Simulation summary

crystal & space group & system & method & remark & result & measured \\
\hline
AlB2-type B2Hf & P6/mmm & +2.4% (0001) biaxial strain, out-of-plane dimension fixed & DFT (LDA) & without LO-TO splitting & highest phonon wavenumber at q = 0 (without LO–TO splitting) 758 1/cm & - \\
CdMgSe4Zn2 & Cm & - & DFT-r2SCAN & - & theoretical band gap 1.88 eV & - \\
Ga2SSe & P-3m1 & - & r2SCAN+D3(BJ) & - & theoretical min. direct gap 1.806 eV & - \\
TaNbCo4 & P-6m2 & -1.6% biaxial strain in the (0001) plane & PET-OMat-S (machine-learned potential) & - & cell volume per atom 12.4 Å³ per atom & - \\
SnGe3O8 & Immm & +0.8% uniaxial strain along [010] & PBE+D3(BJ) & - & harmonic average of the effective mass of holes over crystal directions 1.359 mₑ & - \\
LaMnO3 & Pnma & +1.6% equibiaxial strain in (001) & optB86b-vdW & - & average DOS within approximately ±0.4 eV of the Fermi level 0.212 states/eV per atom; spin polarisation of the electronic states near the Fermi level 18.09 %; maximum local spin moment 3.595 μ_B & unstrained LaMnO3 (Pnma): ordered moment = 3.87 μB (for Mn) \\
Fe2Si5 & P4/mmm & +3% biaxial strain in the (001) plane & PET-OMAD-S (machine-learned potential) & - & cell volume per atom 13.5 Å³ per atom & - \\
Hf11O24V & Pmm2 & - & DFT-PBE & - & electron band mass 3.18 mₑ & - \\
NbO6Pb2Sc & P4/mmm & - & DFT-PBEsol & - & ΔE_f -2.32 eV per atom & - \\
Pb2HfTiS6 & Amm2 & - & DFT-PBE & doubtful: it includes the strain energy of another functional's geometry & ΔE_f -0.94 eV per atom & - \\
C6Nb5Ta & P-6m2 & - & DFT-PBEsol & - & ΔE_f -0.22 eV per atom & - \\
Mo3S8Ta & P-6m2 & +4.5% (0001) biaxial strain, out-of-plane dimension fixed & DFT (LDA) & - & average DOS within approximately ±0.4 eV of the Fermi level 0.203 states/eV per atom & - \\